DFT results

Crystal  Symmetry  Case  experimental value  Theory  Remark  Result
WMoS4  Cm  sheet, 1 layer  -  r2SCAN+D3(BJ)  -  mean nearest-neighbour distance 2.402 angstrom; vertical height h between the lowest and highest atoms 3.121 angstrom; a-axis lattice constant 3.172 angstrom; cell parameter along the b axis 10.99 angstrom
hexagonal ThNiIn  P-62m, no. 189  -  -  r2SCAN+rVV10  doubtful: it includes the strain energy of another functional's geometry  enthalpy of formation -0.53 eV per atom
ε-Ti2N  P42/mnm  (001) surface, 9.1 Å film  -  PBEsol  doubtful: it includes the strain energy of another functional's geometry  surface energy per unit area 3.09 J m-2
tetragonal MgTa2O6 (magnesium ditantalate)  P42/mnm, no. 136  (001)-oriented surface, 4.6 Å thick layer  MgTa2O6 (P42/mnm): optical gap 4.28 eV (at an unstated temperature, from the absorption edge in transmission, on a single crystal)  HSE06@PBE  -  calculated minimum direct band gap 3.668 eV
B1 sodium fluoride  -  (001)-oriented surface, 6.9 Å thick layer  bulk NaF (Fm-3m): band gap 11.5 eV (approximate value)  revPBE+D3(BJ)  -  calculated energy band gap 5.61 eV
monoclinic HfTi2NbN4  C2/m, no. 12  -  -  PBEsol  -  calculated energy band gap 0.00 eV
Ta  Im-3m  -  a = 3.303 Å (bcc, 85 K, powder X-ray diffraction)  r²SCAN  -  a-axis lattice constant 3.311 angstrom
monoclinic Si2CGe  Cm, no. 8  ε_biaxial = +2%, strain plane (10-10) in the ordered-cell basis  -  optB88-vdW  -  N(E) within ~0.4 eV of EF 0.230 states/eV per atom
monoclinic ZrSnSe4  P2/m, no. 10  two-dimensional structure, layer count 2  -  PBE+D3(BJ)  -  energy of cleavage 0.41 J m-2
trigonal ZrSnS3Se  P3m1, no. 156  P_S center (site 2 of 3), site fraction 1/12  -  r2SCAN+rVV10  doubtful  total spin magnetic moment of the cell 0.125 μ_B; maximum site-projected spin moment 0.022 μ_B
SnSi4CGe4  Cm  neutral Si-on-Ge antisite (site 2 of 4), 30-atom cell  -  vdW-DF-cx  -  N(E) within ~0.4 eV of EF 0.111 states/eV per atom
monoclinic B2NAs  C2/m, no. 12  -  -  PBE  -  N(E) within ~0.4 eV of EF 0.142 states/eV per atom